DFT results

formula & symmetry & system & method & remark & result & expt. \\
\hline
NaInHfF6 & P312 & biaxial ε∥ = +1%, (10-10) plane & BLYP & - & calculated smallest valence-to-conduction band gap at the same k-point 4.657 eV & - \\
cesium uranate & I4/mmm & - & LDA+SOC & - & average volume per atom 19.3 Å^3/atom & - \\
ordered AlAs0.4Sb0.6 & R-3m & -2% [0001] uniaxial strain & PET-OMat-S (machine-learned potential) & - & average volume per atom 21.4 Å^3/atom & - \\
SrMg2O3 & Immm & on the lattice of BaMg2O3 & mBJ & - & directional harmonic mean hole mass ⟨1/mh*⟩⁻¹ 1.171 m_0 & - \\
ordered Si0.5Sn0.5 & P3m1 & - & evGW@r²SCAN & - & calculated smallest valence-to-conduction band gap at the same k-point 1.035 eV & - \\
Hf2Ir2Co2SnAl & P-4m2 & - & SCAN & - & net magnetization 0.38 μ_B/atom & - \\
RhSn2 & I4/mcm & biaxial ε∥ = -1%, (110) plane & MGGAC & - & N(E) within ~0.2 eV of EF 0.359 states/eV per atom & - \\
PdSeBr & C2/m & cell parameters taken from PdSBr & GW (G₀W₀@HSE06) & - & calculated E_gap 1.98 eV & - \\
HfTa3C4 & C2/m & - & WC & doubtful: it includes the strain energy of another functional's geometry & formation energy per atom -0.79 eV atom⁻¹ & - \\
Ba5Bi4 & Cmce & at 2 GPa & r2SCAN & - & cell parameter a 17.75 Å; b-axis lattice constant 9.078 Å; unit cell dimension c 9.118 Å; density 6.882 g cm⁻³; ⟨dNN⟩ 3.398 Å; shortest Bi–X distance (X in the first shell) 3.045 Å & - \\
CrGeO4 & P-421m & - & PBEsol & - & average volume per atom 9.4 Å^3/atom & - \\
CdVO3 & I4/mcm & - & PBEsol & doubtful & average volume per atom 10.5 Å^3/atom & CdVO3 (Pnma): volume 13.39 Å³/atom (diffraction) \\
ZnIn2GeO6 & P-6m2 & - & PBEsol & - & average volume per atom 12.0 Å^3/atom & - \\
Sc3Ru2Zn4 & C2/m & - & PET-OMat-S (machine-learned potential) & - & lowest optical phonon frequency at Γ (imaginary shown as negative) 78.02 cm-1 & - \\
Mg2RuPdZn & Imm2 & - & WC & - & N(E) within ~0.2 eV of EF 0.350 states/eV per atom & - \\
CaAu2Sn7 & I4/mmm & - & HSE12 & - & calculated E_gap 0.00 eV & - \\
Ni2CoAl3 & Cmmm & - & SevenNet-0 (machine-learned potential) & - & average volume per atom 11.9 Å^3/atom & - \\
C18H12N4 & P-1 & - & BEEF-vdW & - & conduction-band effective mass 1.50 m_0 & - \\
Ir3AgCu2 & P3m1 & - & r2SCAN & - & average volume per atom 14.0 Å^3/atom & - \\
SrMg6Zn4 & P-6m2 & - & OFR2 & - & formation energy per atom -0.13 eV atom⁻¹ & - \\
RhIn2 & Fm-3m & - & AM05 & - & N(E) within ~0.2 eV of EF 0.513 states/eV per atom; average Fermi velocity 8.491 10⁵ m/s & - \\
Sr2CaNP & Imma & on the lattice of Sr2CaNAs & PBEsol & - & conduction-band effective mass 0.18 m_0 & - \\
KSbF6 & R-3 & - & HSE06 & without LO-TO splitting & highest optical phonon frequency at Γ 646 cm-1 & - \\
Ni7Al & Fm-3m & - & r2SCAN & - & bulk modulus B0 203 GPa & - \\